Calculated properties

Task: estimate the PBEsol result for Pd$_{8}$Ge$_{3}$Si (space group Pmm2).
Answer: lattice parameter a 4.330 angstrom, b-axis lattice constant 5.567 angstrom, c-axis lattice parameter 7.191 angstrom, calculated density 10.51 g/cc and mean distance to the closest neighbouring atom 2.506 angstrom

Task: estimate the PBE+U result for SnFe$_{3}$Mn$_{4}$O$_{12}$ (space group Im$\bar{3}$).
Answer: lattice parameter a 7.534 angstrom

Q: What does LDA give for InScZnO$_{4}$ (space group R3m) (+1% [11$\bar{2}$0] uniaxial strain)?
A: The lattice parameter a is 3.365 angstrom, the c-axis lattice parameter is 26.05 angstrom, the calculated density is 5.595 g/cc, the mean distance to the closest neighbouring atom is 2.008 angstrom, the shortest Sc nearest-neighbour distance is 1.949 angstrom and the maximum first-shell bond length around scandium is 2.113 angstrom.

Q: What does PBEsol give for TiSi$_{6}$C$_{7}$ (space group R3m) (+1.5% [0001] uniaxial strain)?
A: The lattice parameter a is 3.098 angstrom, the c-axis lattice parameter is 54.64 angstrom, the calculated density is 3.295 g/cc, the mean distance to the closest neighbouring atom is 1.903 angstrom, the shortest C nearest-neighbour distance is 1.891 angstrom and the maximum first-shell bond length around carbon is 2.084 angstrom.

Q: What does rev-vdW-DF2 give for Mo$_{2}$SeTe$_{3}$ (space group P3m1) (ε$_{biax}$ = +1.5% in the (0001) plane)?
A: The lattice parameter a is 3.528 angstrom, the c-axis lattice parameter is 13.69 angstrom, the calculated density is 7.356 g/cc, the mean distance to the closest neighbouring atom is 2.682 angstrom, the shortest Mo nearest-neighbour distance is 2.582 angstrom and the maximum first-shell bond length around molybdenum is 2.740 angstrom.

Q: What does PBE give for Sm$_{2}$Co$_{2}$In (space group Pbam)?
A: The lattice parameter a is 7.214 angstrom, the b-axis lattice constant is 7.258 angstrom and the c-axis lattice parameter is 4.021 angstrom.

Task: estimate the PBEsol result for calcite-type zinc carbonate (20 GPa).
Answer: lattice parameter a 4.560 angstrom, c-axis lattice parameter 13.81 angstrom, calculated density 5.023 g/cc, mean distance to the closest neighbouring atom 1.427 angstrom, shortest Zn nearest-neighbour distance 2.014 angstrom and maximum first-shell bond length around zinc 2.014 angstrom
In experiments on ZnCO3 (calcite type, R-3c) at ambient pressure, a = 4.652, c = 15.025 Å. In experiments on ZnCO3 (rhombohedral, R-3c) at ambient pressure, the density is 4.398 g/cm³.

Q: What does r²SCAN give for Ag$_{2}$CO$_{3}$ (silver(I) carbonate) (space group C2/m) (2.5 GPa)?
A: The lattice parameter a is 9.160 angstrom, the b-axis lattice constant is 5.197 angstrom, the c-axis lattice parameter is 6.600 angstrom, the calculated density is 6.279 g/cc, the mean distance to the closest neighbouring atom is 1.690 angstrom and the shortest O nearest-neighbour distance is 1.292 angstrom.
Experiment gives Ag2CO3 (P21/m) at ambient pressure a density of 6077 kg/m³ (298 K).

Task: estimate the PBE result for NbTi2Si6 (space group C222) (+1.5% uniaxial strain along [010]).
Answer: lattice parameter a 4.753 angstrom, b-axis lattice constant 8.346 angstrom, c-axis lattice parameter 6.591 angstrom, calculated density 4.537 g/cc, mean distance to the closest neighbouring atom 2.576 angstrom and shortest Si nearest-neighbour distance 2.549 angstrom

Q: What does LDA give for TiNbN$_{2}$ (space group P2/m) (ε$_{biax}$ = +1.6% in the (001) plane)?
A: The lattice parameter a is 5.345 angstrom, the b-axis lattice constant is 3.053 angstrom, the c-axis lattice parameter is 7.269 angstrom, the calculated density is 7.088 g/cc, the mean distance to the closest neighbouring atom is 2.120 angstrom and the shortest Ti nearest-neighbour distance is 2.089 angstrom.

Q: What does PBEsol give for galena (lead sulphide) (space group Fm$\bar{3}$m) (4 GPa)?
A: The lattice parameter a is 5.787 angstrom, the calculated density is 8.199 g/cc, the mean distance to the closest neighbouring atom is 2.894 angstrom, the shortest Pb nearest-neighbour distance is 2.894 angstrom, the maximum first-shell bond length around lead is 2.894 angstrom and the relative change in volume ΔV/V$_{0}$ is -5.718 %.
When PbS (Fm-3m) at ambient pressure is measured, a = 5.94 Å (295 K, synchrotron X-ray powder diffraction). When PbS (galena, Fm-3m) at ambient pressure is measured, the density is 7.58 g/cm³ (298 K, approximate).

Task: estimate the rev-vdW-DF2 result for YGe$_{2}$SbTe$_{5}$ (space group P3m1).
Answer: lattice parameter a 4.276 angstrom, c-axis lattice parameter 17.22 angstrom, calculated density 6.054 g/cc, mean distance to the closest neighbouring atom 2.979 angstrom, shortest Sb nearest-neighbour distance 2.988 angstrom and maximum first-shell bond length around antimony 3.268 angstrom

Task: estimate the PBE result for SrZn2N2 (space group P-3m1).
Answer: lattice parameter a 3.572 angstrom, c-axis lattice parameter 6.279 angstrom, calculated density 5.897 g/cc and mean distance to the closest neighbouring atom 2.257 angstrom

Q: What does PBEsol give for CSi$_{7}$ (space group R3) (ε$_{biax}$ = -0.8% in the (0001) plane)?
A: The lattice parameter a is 8.681 angstrom, the c-axis lattice parameter is 5.656 angstrom, the calculated density is 2.815 g/cc, the mean distance to the closest neighbouring atom is 2.070 angstrom, the shortest C nearest-neighbour distance is 1.901 angstrom and the maximum first-shell bond length around carbon is 1.971 angstrom.

Q: What does PBE give for Be5Au (space group F-43m)?
A: The lattice parameter a is 6.107 angstrom, the calculated density is 7.058 g/cc and the mean distance to the closest neighbouring atom is 2.279 angstrom.
As measured, Be5Au (F-43m) has a = 6.097 Å (diffraction).

Task: estimate the PBEsol result for wurtzite aluminum nitride (ε$_{biax}$ = +1.6% in the (11$\bar{2}$0) plane).
Answer: lattice parameter a 3.144 angstrom, c-axis lattice parameter 5.063 angstrom, calculated density 3.181 g/cc, mean distance to the closest neighbouring atom 1.901 angstrom, shortest Al nearest-neighbour distance 1.901 angstrom and maximum first-shell bond length around aluminum 1.922 angstrom
In the lab, unstrained AlN (hexagonal, P63mc) shows a = 3.11, c = 4.979 Å and a density of 3.26 g/cm³ (theoretical).

Q: What does PBE give for CaSc$_{2}$Si$_{2}$ (space group P4mm)?
A: The lattice parameter a is 4.808 angstrom, the c-axis lattice parameter is 6.461 angstrom, the calculated density is 2.069 g/cc and the mean distance to the closest neighbouring atom is 2.699 angstrom.

Task: estimate the PBE result for Mn$_{5}$FeSn$_{2}$ (space group Amm2) (ε$_{biax}$ = -2.4% in the (010) plane).
Answer: lattice parameter a 4.198 angstrom, b-axis lattice constant 5.572 angstrom, c-axis lattice parameter 9.190 angstrom, calculated density 8.776 g/cc, mean distance to the closest neighbouring atom 2.500 angstrom and shortest Fe nearest-neighbour distance 2.433 angstrom

Q: What does PBE give for Rb$_{3}$Na$_{2}$Br$_{5}$ (space group I4/mmm) (ε$_{biax}$ = +1.5% in the (001) plane)?
A: The lattice parameter a is 4.845 angstrom, the c-axis lattice parameter is 32.96 angstrom, the calculated density is 3.013 g/cc, the mean distance to the closest neighbouring atom is 3.206 angstrom, the shortest Rb nearest-neighbour distance is 3.287 angstrom and the maximum first-shell bond length around rubidium is 3.572 angstrom.

Q: What does PBE give for Na$_{2}$TaNbO$_{6}$ (space group P4/m) (ε$_{biax}$ = +1% in the (001) plane)?
A: The lattice parameter a is 5.598 angstrom, the c-axis lattice parameter is 3.974 angstrom, the calculated density is 5.545 g/cc, the mean distance to the closest neighbouring atom is 2.114 angstrom, the shortest Na nearest-neighbour distance is 2.590 angstrom and the maximum first-shell bond length around sodium is 3.038 angstrom.

Task: estimate the PBE result for argutite (germanium oxide) (ε$_{biax}$ = -2% in the (001) plane).
Answer: lattice parameter a 4.396 angstrom, c-axis lattice parameter 2.946 angstrom, calculated density 6.102 g/cc, mean distance to the closest neighbouring atom 1.900 angstrom, shortest O nearest-neighbour distance 1.900 angstrom and maximum first-shell bond length around oxygen 1.905 angstrom
When unstrained GeO2 (P42/mnm) is measured, a = 4.396 Å (298 K, X-ray powder diffraction). When unstrained GeO2 (α, tetragonal, P42/mnm) is measured, the density is 6.239 g/cm³ (293 K).

Q: What does PBE give for wurtzite AlSb (space group P63mc)?
A: The lattice parameter a is 4.395 angstrom, the c-axis lattice parameter is 7.232 angstrom, the calculated density is 4.084 g/cc and the mean distance to the closest neighbouring atom is 2.696 angstrom.
In experiments on AlSb (zincblende, F-43m), the density is 4.29 g/cm³ (300 K).

Task: estimate the r²SCAN result for WTi$_{2}$VS$_{8}$ (space group Cmm2) (ε$_{biax}$ = +3.6% in the (001) plane).
Answer: lattice parameter a 8.490 angstrom, b-axis lattice constant 8.571 angstrom, c-axis lattice parameter 6.506 angstrom, calculated density 4.118 g/cc, mean distance to the closest neighbouring atom 2.342 angstrom and shortest Ti nearest-neighbour distance 2.359 angstrom

Q: What does PBEsol give for YNi$_{2}$B$_{2}$C (yttrium nickel borocarbide) (space group I4/mmm)?
A: The lattice parameter a is 3.507 angstrom, the c-axis lattice parameter is 10.30 angstrom, the calculated density is 6.290 g/cc and the mean distance to the closest neighbouring atom is 1.847 angstrom.
Experimentally, YNi2B2C (I4/mmm) has a = 3.527, c = 10.553 Å (100 K).

Task: estimate the PBE result for MgZn4CdO6 (space group P3m1) (+1.6% biaxial strain in the (0001) plane).
Answer: lattice parameter a 3.382 angstrom, c-axis lattice parameter 15.99 angstrom, calculated density 5.179 g/cc, mean distance to the closest neighbouring atom 2.015 angstrom, shortest Zn nearest-neighbour distance 1.988 angstrom and maximum first-shell bond length around zinc 2.039 angstrom

Q: What does PBE give for MgCdS2 (space group R3m)?
A: The lattice parameter a is 4.112 angstrom, the c-axis lattice parameter is 20.10 angstrom, the calculated density is 3.399 g/cc and the mean distance to the closest neighbouring atom is 2.490 angstrom.

Q: What does r²SCAN give for VTa$_{2}$NbN$_{4}$ (space group P3m1) (4.5 GPa)?
A: The lattice parameter a is 3.095 angstrom, the c-axis lattice parameter is 11.73 angstrom, the calculated density is 9.582 g/cc, the mean distance to the closest neighbouring atom is 1.926 angstrom, the shortest Nb nearest-neighbour distance is 1.973 angstrom and the maximum first-shell bond length around niobium is 2.107 angstrom.

Q: What does PBEsol give for KPtS$_{6}$I (space group P312)?
A: The lattice parameter a is 6.144 angstrom, the c-axis lattice parameter is 7.396 angstrom, the calculated density is 3.801 g/cc and the mean distance to the closest neighbouring atom is 2.456 angstrom.

Task: estimate the PBE result for simple cubic bismuth (3 GPa).
Answer: lattice parameter a 3.214 angstrom, calculated density 10.46 g/cc, mean distance to the closest neighbouring atom 3.214 angstrom, shortest Bi nearest-neighbour distance 3.214 angstrom, maximum first-shell bond length around bismuth 3.214 angstrom and relative change in volume ΔV/V$_{0}$ -5.445 %
When Bi (A7, R-3m) at ambient pressure is measured, the density is 9.8 g/cm³ (293 K).

Q: What does PBEsol give for Ti$_{2}$WNiSi$_{4}$ (space group Pm) (ε$_{biax}$ = -1.2% in the (001) plane)?
A: The lattice parameter a is 4.783 angstrom, the b-axis lattice constant is 3.653 angstrom, the c-axis lattice parameter is 6.271 angstrom, the calculated density is 6.903 g/cc, the mean distance to the closest neighbouring atom is 2.360 angstrom and the shortest W nearest-neighbour distance is 2.543 angstrom.

Q: What does PBE give for LaCo$_{2}$Ga (space group Pnma)?
A: The lattice parameter a is 6.957 angstrom, the b-axis lattice constant is 5.550 angstrom and the c-axis lattice parameter is 7.384 angstrom.

Task: estimate the PBE result for Ba2TiSnO6 (space group Pmm2) (+0.5% uniaxial strain along [001]).
Answer: lattice parameter a 4.097 angstrom, b-axis lattice constant 8.144 angstrom, c-axis lattice parameter 4.200 angstrom, calculated density 6.366 g/cc, mean distance to the closest neighbouring atom 2.153 angstrom and shortest O nearest-neighbour distance 1.822 angstrom